Calculations on KCuS (Cmcm) with WC yield a hole effective mass m_h* harmonically averaged over directions of 0.288 m0.

With MS-PBEl, we obtain for Ba4SrTe5 (R-3m) a hole effective mass m_h* harmonically averaged over directions of 0.443 m0.

With mBJ, we obtain for ScYAl2N4 (P2/m) a hole effective mass m_h* harmonically averaged over directions of 0.555 m0.

Calculations on Ba2SrCaTa2O9 (P-3m1) with OFR2 yield a hole effective mass m_h* harmonically averaged over directions of 1.423 m0.

Calculations on Cd2Mg5S7 (R3m) with mTASK yield a hole effective mass m_h* harmonically averaged over directions of 0.699 m0.

Calculations on Ca2AsP7 (P1) with DFT (r2SCAN) yield a hole effective mass m_h* harmonically averaged over directions of 0.574 m0, a Hill-averaged shear modulus G_H of 24.83 GPa, a Young's modulus (Voigt–Reuss–Hill average) of 64.12 GPa, a Poisson's ratio (Voigt–Reuss–Hill average) of 0.291 and a longitudinal sound velocity v_l (polycrystalline) of 5.680 km s⁻¹.

With SCAN+rVV10, we obtain for Mg2Si2As3P (C2) a hole effective mass m_h* harmonically averaged over directions of 0.289 m0.

Calculations on SrGa2Se4 (I422) with DFT-LDA yield a hole effective mass m_h* harmonically averaged over directions of 0.681 m0.

With DFT (r2SCAN), we obtain for LiAgSe (P6_3/mmc) a hole effective mass m_h* harmonically averaged over directions of 0.122 m0.

With AK13, we obtain for MgInGaHfO6 (R3) a hole effective mass m_h* harmonically averaged over directions of 2.563 m0.

With optPBE-vdW, we obtain for KMg4PAs2 (P4/mmm) a hole effective mass m_h* harmonically averaged over directions of 0.639 m0, a Hill-averaged shear modulus G_H of 12.33 GPa, a Young's modulus (Voigt–Reuss–Hill average) of 32.47 GPa, a c11 of 85.53 GPa and a c12 of 13.65 GPa.

Calculations on CdAt2 (I-42d) with mTASK yield a hole effective mass m_h* harmonically averaged over directions of 0.754 m0.

Calculations on YBiO4 (I4_1/amd) with DFT (PBEsol) (remark: doubtful) yield a hole effective mass m_h* harmonically averaged over directions of 1.552 m0.

With hybrid DFT (HSE06), we obtain for Mg2HgO3 (P42/mmc) (remark: doubtful) a hole effective mass m_h* harmonically averaged over directions of 1.061 m0.

With DFT (r2SCAN), we obtain for Al4PAsSb2 (I-42m) a hole effective mass m_h* harmonically averaged over directions of 0.245 m0 and a highest Γ-point phonon frequency of the simulation cell of 378.9 cm^-1.

With LAK, we obtain for Cd4SnSiO8 (P2/m) (remark: doubtful) a hole effective mass m_h* harmonically averaged over directions of 4.979 m0.

Calculations on Li2TaNbO6 (Amm2) with DFT (r2SCAN) yield a hole effective mass m_h* harmonically averaged over directions of 3.183 m0.

With DFT (r2SCAN), we obtain for Ga2Al2P3Sb (Cmm2) a hole effective mass m_h* harmonically averaged over directions of 0.241 m0 and a highest Γ-point phonon frequency of the simulation cell of 412.2 cm^-1.

Calculations on half-Heusler TiCoSb ((001)-plane biaxial strain: +1.5%) with WC yield a hole effective mass m_h* harmonically averaged over directions of 0.737 m0, a strain energy E_s of 6.992 meV/atom and a mean in-plane normal stress in the tension-positive convention of 4.541 GPa. Experimentally, unstrained TiCoSb (half-Heusler C1b, F-43m) has a hole mass of 1.9 m_e (single crystal, heavy holes, ARPES).

Calculations on Sn2Ta3SbO12 (P1) with vdW-DF-cx yield a hole effective mass m_h* harmonically averaged over directions of 1.317 m0.

Calculations on MgZn3Si2S8 (R-3m) with DFT (r2SCAN) yield a hole effective mass m_h* harmonically averaged over directions of 0.539 m0, a highest Γ-point phonon frequency of the simulation cell of 454.0 cm^-1 and a mixing enthalpy with respect to Fd-3m Mg2SiS4 and Fd-3m Zn2SiS4 of 2.527 meV/atom.

With r²SCAN+rVV10, we obtain for Sn2HfSiO6 (R3) a hole effective mass m_h* harmonically averaged over directions of 0.470 m0.

Calculations on CuAl3Ga2O8 (Imm2) with hybrid DFT (HSE06) (remark: doubtful) yield a hole effective mass m_h* harmonically averaged over directions of 6.146 m0.

Calculations on AgCuAl2Se4 (I-42m) with DFT (PBEsol) yield a hole effective mass m_h* harmonically averaged over directions of 0.249 m0, a Hill-averaged shear modulus G_H of 22.34 GPa, a Young's modulus (Voigt–Reuss–Hill average) of 60.43 GPa, a c11 of 87.02 GPa and a c12 of 60.71 GPa.

Calculations on Cs2ZrBr6 (P-3m1) with r²SCAN+rVV10 (remark: doubtful) yield a hole effective mass m_h* harmonically averaged over directions of 1.335 m0.

With HISS, we obtain for LiFeBr4 (I-4) a hole effective mass m_h* harmonically averaged over directions of 1.311 m0, a Hill-averaged shear modulus G_H of 2.56 GPa, a Young's modulus (Voigt–Reuss–Hill average) of 6.30 GPa, a c11 of 6.21 GPa, a c12 of 0.72 GPa and a c13 of 4.09 GPa.

Calculations on AgIn4AlTe8 (P-42m) with DFT (PBEsol) (remark: doubtful) yield a hole effective mass m_h* harmonically averaged over directions of 0.189 m0.

With r²SCAN+SOC, we obtain for NaPt2S3 (R-3m) a hole effective mass m_h* harmonically averaged over directions of 1.157 m0.

With MS1, we obtain for ZrNb3O6 (R-3) a hole effective mass m_h* harmonically averaged over directions of 2.441 m0.

Calculations on Zn3S2Te (Imm2) with MS1 (remark: doubtful) yield a hole effective mass m_h* harmonically averaged over directions of 0.498 m0.

With vdW-DF-cx, we obtain for CsBrCl2 (R-3m) a hole effective mass m_h* harmonically averaged over directions of 1.988 m0, a Hill-averaged shear modulus G_H of 7.41 GPa, a Young's modulus (Voigt–Reuss–Hill average) of 18.57 GPa, a c11 of 25.42 GPa and a c12 of 8.45 GPa.

Calculations on CaPb4Se3S2 (Cm) with DFT (PBEsol) (remark: doubtful) yield a hole effective mass m_h* harmonically averaged over directions of 0.325 m0.